hexagonal BaCuP (P6_3/mmc, hexagonal), (10-12) surface by r2SCAN (remark: on (10−12), C next to Ba, H to Ba and P) → energy barrier for CH4 dissociation from the molecularly adsorbed state (r²SCAN) 1.20 eV, dissociative adsorption barrier of gas-phase CH4 (r2SCAN) 1.028 eV, CH4 dissociation TS energy (r2SCAN) 1.03 eV
hexagonal Zr5Si3N (P6_3/mcm, hexagonal), (11-22) surface by RPBE → RPBE ΔE_ads(*O) -2.523 eV
orthorhombic HfZr2Bi3 (Cmcm, orthorhombic) by r2SCAN → calculated E_g 0.0 eV
tetragonal Zr3S (P4_2/n, tetragonal), (411) surface by r2SCAN → electron work function 3.7 eV
cubic Pd3S4 (Fd-3m, cubic), (310) surface by RPBE → electron work function 5.1 eV
orthorhombic DyCoSn (Pnma, orthorhombic) by r2SCAN+rVV10 → elongation ratio of the Wulff shape 1.14, flatness of the equilibrium crystal shape 1.057, percentage of total facet area from the dominant form in the equilibrium morphology 34 %, weighted surface energy γ̄ (Wulff shape) 1.44 J/m², formation energy at a particle size of 5 nm -0.299 eV/atom, sphericity of the Wulff shape 0.94
orthorhombic Ag2HgSiSe4 (Pmn2_1, orthorhombic), neutral Ag-site vacancy, Ag-rich by r2SCAN → defect formation energy 0.4 eV
rhombohedral KErTe2 (R-3m, rhombohedral), (10-14) surface by r2SCAN+rVV10 → γ_surf 0.4 J/m²
cubic Ba2HfTiO6 (Fm-3m, cubic), neutral Hf-site vacancy by r2SCAN → ΔM_tot per vacancy 2 μB
Fe6AlGe (R-3m), (0001) surface, slab: large by r2SCAN → COOH adsorption energy (r2SCAN) -1.35 eV, HCOO adsorption energy (r2SCAN) -2.26 eV, E_ads(COOH) − E_ads(HCOO) (r2SCAN) 0.908 eV
tetragonal LaRhGe3 (I4mm, tetragonal), (100) surface by r2SCAN → γ_surf 1.0 J/m²
2H-WTe2 by r2SCAN+D4 → formation enthalpy -0.1 eV/atom; vs measured: WTe2 (Pmn21): formation enthalpy -38 kJ/mol (single crystal, 298.15 K, fluorine combustion calorimetry)
orthorhombic BaNd2CoO5 (Immm, orthorhombic) by r2SCAN (remark: 4f moments left out) → maximum magnetic moment on an individual atom 2.41 μB, J_s 0.00 T, energy by which FM order is favored over the best competing order -83 meV per magnetic atom; vs measured: ordered moment 3.08 μB (for Co, 1.5 K, neutron powder diffraction)
hexagonal BaPd3Al2 (P6/mmm, hexagonal) by r2SCAN → mean atomic volume 19 Å³ per atom
orthorhombic Ba8PbZn15O24 (Fmm2, orthorhombic) by r2SCANh → mean atomic volume 14 Å³ per atom
cubic ZrAu2Cd (Fm-3m, cubic), (211) surface by r2SCAN → electron work function 4.0 eV
Ba3(BO3)As (P63/mmc), neutral B vacancy, B-rich by r2SCAN+rVV10 → defect formation energy 9.0 eV
Ba3HgIn (Pmc21) by r2SCAN+rVV10 (remark: the magnetic order is undecided) → maximum magnetic moment on an individual atom 0.13 μB, J_s 0.01 T, magnitude of the spin polarization at the Fermi level 12 %
Sr3Cu3Zn (Imm2) by r2SCAN → calculated density 4.65 g/cc, energy relative to competing phases 35 meV atom⁻¹, atomization energy per atom 2.73 eV/atom, density of states at the Fermi level 0.49 per eV per atom
trigonal Ge2As2Se5 (P-3m1, trigonal), Pb replacing As by a hydrogen-like model (on r2SCAN+rVV10's band mass) (remark: a hydrogen-like estimate) → acceptor level above the VBM 0.00 eV, trap depth of the deepest defect level, relative to the nearest band edge 0.00 eV
monoclinic Ag3CuIr4(SO4)8 (C2/m, monoclinic), gap: HSE06, wavelength: 589, thickness: 500 by r2SCAN with spin-orbit coupling, by independent particles and with the shift to HSE06's gap → polarization-dependent absorption edge shift including spin-orbit effects 0.11 eV, optical absorption coefficient at 589 nm including spin-orbit coupling 0 per μm, solar cell efficiency limit η_max at 500 nm absorber thickness including spin-orbit interaction 8.4 %, ε_∞ (IPA+SOC) 3.50
tetragonal YOF by HSE06 → calculated smallest direct gap 6.92 eV; vs measured: YOF (R-3m): band gap 7.2 eV (powder)
BaNd2Cr2O7 (I4/mmm) by r2SCAN → bulk elastic modulus 171 GPa
Sr2Cd3Ga (Cm), (20-1) surface by RPBE (remark: on the first side of (20−1), next to Cd, Ga and Sr) → RPBE activation energy for N2* dissociation 2.59 eV, activation barrier E_a for dissociating gaseous N2 on the surface, calculated with the RPBE functional 2.46 eV, dissociative chemisorption energy of N2 with fragments on neighbouring sites at the RPBE level 1.08 eV, transition-state energy E_TS for dissociative adsorption of N2 with the RPBE functional 2.463 eV